MS2 run on CuTe (copper monotelluride) (space group #225) finished: density of states within about 0.2 eV of the Fermi energy = 0.489 states/eV per atom, average Fermi velocity = 9.668 10⁵ m/s
PBE+D3(BJ) run on Se (selenium) (space group #152), +2% uniaxial deformation along [0001], cell otherwise fixed finished: minimum optical phonon frequency ω_min at the Γ point (imaginary modes negative) = 121.0 cm⁻¹
PET-OMAD-S (machine-learned potential) run on GaVC2 (space group #8), biaxial ε∥ = +1.5%, (001) plane finished: strain energy = 4.202 meV per atom, half-trace of the in-plane stress tensor (compression negative) = 3.660 GPa
PBE run on VNb2TaO8 (space group #10), ε_[100] = +1%, uniaxial finished: longest V bond length in the first coordination shell = 2.009 Å, strain averaged over the two transverse directions = -0.393 %
r²SCAN run on TiTaSi4 (space group #22), ε_[100] = +1.5%, uniaxial finished: lattice parameter a = 4.859 Å, lattice constant b = 8.294 Å, unit-cell parameter c = 8.559 Å, calculated density = 6.570 g/cm3, average nearest-neighbour interatomic distance = 2.538 Å, shortest center-to-vertex distance in the Ta coordination polyhedron = 2.587 Å
LDA run on hcp copper finished: density of states within about 0.2 eV of the Fermi energy = 0.311 states/eV per atom, average Fermi velocity = 10.17 10⁵ m/s
PBEsol run on Rb5Cl3Br2 (space group #71) (remark: doubtful) finished: hole conductivity effective mass (directional harmonic mean) = 1.899 m0
PBE+D3(BJ) run on InGaSe2 (space group #160) finished: hole conductivity effective mass (directional harmonic mean) = 0.121 m0, Voigt–Reuss–Hill shear modulus = 17.48 GPa, Young's modulus (Voigt–Reuss–Hill average) = 43.57 GPa, elastic stiffness coefficient c11 = 75.32 GPa, elastic stiffness coefficient c12 = 21.58 GPa
HSE06@PBE run on Sb2O5 (space group P21/c) finished: calculated smallest direct gap = 1.889 eV
HSE06@PBE run on ZrSnSe4 (space group I-4), +4.5% biaxial strain in the (110) plane finished: calculated VBM–CBM gap = 1.60 eV
PET-OMat-S+D3(BJ) (machine-learned potential) run on Sn3S5Se (space group P3m1) finished: elastic stiffness coefficient c44 = 7.21 GPa, νH = 0.283
PBE run on L12 Ni3Ge finished: lattice parameter a = 3.579 Å, calculated density = 9.011 g/cm3, average nearest-neighbour interatomic distance = 2.530 Å; vs observed: a = 3.574 Å (polycrystal, powder X-ray diffraction)
PBE run on Ge3Si7 (space group Cm) finished: formation enthalpy = 0.02 eV per atom
PET-OMat-S (machine-learned potential) run on Sr2GaVO6 (space group P4/mmm) (remark: without LO-TO splitting) finished: highest optical phonon frequency at Γ = 691 cm⁻¹
HSE06@PBE run on KNaGeAs2 (space group #46), biaxial ε∥ = -1.5%, (001) plane finished: calculated VBM–CBM gap = 1.31 eV
PBEsol run on ScBiFe2O6 (space group #146) finished: lattice parameter a = 5.282 Å, unit-cell parameter c = 13.65 Å, calculated density = 6.973 g/cm3, average nearest-neighbour interatomic distance = 1.988 Å, shortest center-to-vertex distance in the Bi coordination polyhedron = 2.312 Å, longest Bi bond length in the first coordination shell = 2.416 Å
LDA run on YAg3C (space group #221) finished: minimum optical phonon frequency ω_min at the Γ point (imaginary modes negative) = -51.57 cm⁻¹
PBE+D3(BJ) run on In3GaSe4 (space group P3m1), -0.5% uniaxial strain along [0001] finished: lattice parameter a = 3.965 Å, unit-cell parameter c = 16.52 Å, calculated density = 5.390 g/cm3, average nearest-neighbour interatomic distance = 2.616 Å, shortest center-to-vertex distance in the Ga coordination polyhedron = 2.539 Å, longest Ga bond length in the first coordination shell = 2.625 Å
PBEsol run on HfNiGe (space group #216) finished: minimum optical phonon frequency ω_min at the Γ point (imaginary modes negative) = 200.1 cm⁻¹
PBEsol run on Zn2SSe (space group Cm) finished: me* = 0.13 m0
PBE run on Ag9InSn2 (space group P-6m2), -1.2% biaxial strain in the (11-20) plane finished: volume per atom = 19.9 Å³ per atom
HSE06@PBE run on InGaSSe (space group P3m1), +1.5% biaxial strain in the (0001) plane finished: calculated VBM–CBM gap = 1.12 eV
PET-MAD-S 1.6+D3(BJ) (machine-learned potential) run on Ca3MgF8 (space group Cmmm), -1% biaxial strain in the (010) plane finished: volume per atom = 12.3 Å³ per atom
PBE run on Ga3AsSb2 (space group #156) finished: formation enthalpy = -0.20 eV per atom